First-principles data

DFT-r2SCAN run on SnAgMg14 (space group P4/mmm, tetragonal) finished: average Mg Bader charge = 0.54 e, average Ag Bader charge = -4.14 e, average Sn Bader charge = -3.41 e
DFT-HSE06 run on full-Heusler TiFe2Ge finished: calculated Eg = 1.8 eV
r2SCAN+U run on CrNiO3 (space group P-1, triclinic) finished: ΔEf = -1.7 eV/atom
DFT-r2SCAN run on Pt5GeSb (space group P4/mmm, tetragonal) finished: ΔEf = -0.2 eV/atom
DFT-r2SCAN run on PtPd4 (space group I4/m, tetragonal) finished: density of states at the Fermi level = 1.29 per eV per atom
DFT-HSE06 run on Y4Ba3O9 (space group R32, rhombohedral) finished: calculated min. direct gap = 4.79 eV, calculated fundamental gap including spin–orbit effects = 4.79 eV [experimental value: Y4Ba3O9 (R3): band gap = 5.59 eV (powder, diffuse reflectance)]
DFT-r2SCAN run on SnNi2Dy6 (space group Immm, orthorhombic) finished: worst-axis resistivity scaling figure of merit ρ0 × λ = 38.9 ×10⁻¹⁶ Ω m²
DFT-r2SCAN run on InZnAgCa (space group F-43m, cubic) finished: unscreened free-electron (Drude) plasma energy = 5.82 eV, lowest plasmon excitation energy = 10.54 eV, localised surface plasmon Q factor (−ε1/ε2) for 633 nm light = 1.5, total solar absorptance of an opaque surface = 29 %, VLT (10 nm film) = 29 %, average imaginary part of the interband relative permittivity (800–2500 nm) = 31
DFT-r2SCAN run on YSi (yttrium monosilicide) (space group Cmcm, orthorhombic) finished: optical dielectric constant (real part, 633 nm) = 5.6, imaginary part of the relative permittivity at 633 nm = 13
r2SCAN+rVV10 run on KNa4GeAs3 (space group Pnma) finished: B/G ratio = 2.13, compressional wave velocity = 3.81 km s⁻¹, vt = 2.05 km s⁻¹, average sound velocity = 2.29 km s⁻¹, θD = 230 K, minimum lattice thermal conductivity κ_min = 0.50 W/m·K
r2SCAN+rVV10 run on BiLa4AsTe2 (space group P2/m, monoclinic) finished: shortest La–As distance = 3.08 Å, shortest La–Bi distance = 3.22 Å, shortest La–Te distance = 3.23 Å
r2SCAN+U run on InScMnF6 (space group P312, trigonal) finished: B/G ratio = 3.15, compressional wave velocity = 3.66 km s⁻¹, vt = 1.73 km s⁻¹, average sound velocity = 1.94 km s⁻¹, θD = 223 K, minimum lattice thermal conductivity κ_min = 0.59 W/m·K